Calculated properties

formula & symmetry & system & expt. & functional & remark & result \\
\hline
cubic Laves phase YAl$_2$ & - & -0.5% (001) biaxial strain & - & PET-MAD-S 1.6 (machine-learned potential) & - & strain energy 0.592 meV atom⁻¹; ⟨σ$_∥$⟩ (tension positive) -0.922 GPa \\
Fe$_2$CoPd & P4/mmm & - & - & MACE-MPA-0 (machine-learned potential) & - & polycrystalline shear modulus in the Voigt-Reuss-Hill approximation 74.20 GPa; VRH Young's modulus 195.1 GPa; stiffness matrix element C11 258.3 GPa; stiffness matrix element C12 101.4 GPa; stiffness matrix element C13 159.1 GPa; stiffness matrix element C33 229.5 GPa \\
tetragonal BaTiO$_3$ & P4mm & -0.5% (100) biaxial strain & unstrained BaTiO3 (tetragonal, P4mm): smallest direct gap 3.05 eV (single crystal, 298 K, from k^2 extrapolation, optical absorption edge) & PBE0 & - & theoretical direct gap E$_g$,dir 4.496 eV \\
Mo$_2$Re & Fmmm & +1% (001) biaxial strain & - & DFT-PBEsol & - & D(E) averaged from about 0.2 eV below to about 0.2 eV above E$_F$ 0.883 states/eV per atom; average band velocity magnitude at E$_F$ 6.493 10⁵ m/s; strain energy 4.311 meV atom⁻¹; ⟨σ$_∥$⟩ (tension positive) 4.809 GPa \\
Ga$_5$AlN$_6$ & R3 & - & - & PBE+D4 & - & electron band mass 0.19 mₑ \\
rocksalt HfN & - & - & - & DFT-PBE & without LO-TO splitting & highest phonon wavenumber at q = 0 (without LO–TO splitting) 487 1/cm \\
Cd1 I4 Pb1 & P3m1, No. 156 & - & - & PET-OMat-S+D3(BJ) (machine-learned potential) & without LO-TO splitting & highest phonon wavenumber at q = 0 (without LO–TO splitting) 137 1/cm \\
rutile SnO$_2$ & P4$_2$/mnm & - & volume 11.91 Å³/atom (diffraction) & PET-OMAD-S+D3(BJ) (machine-learned potential) & - & average volume per atom 12.0 Å³ per atom \\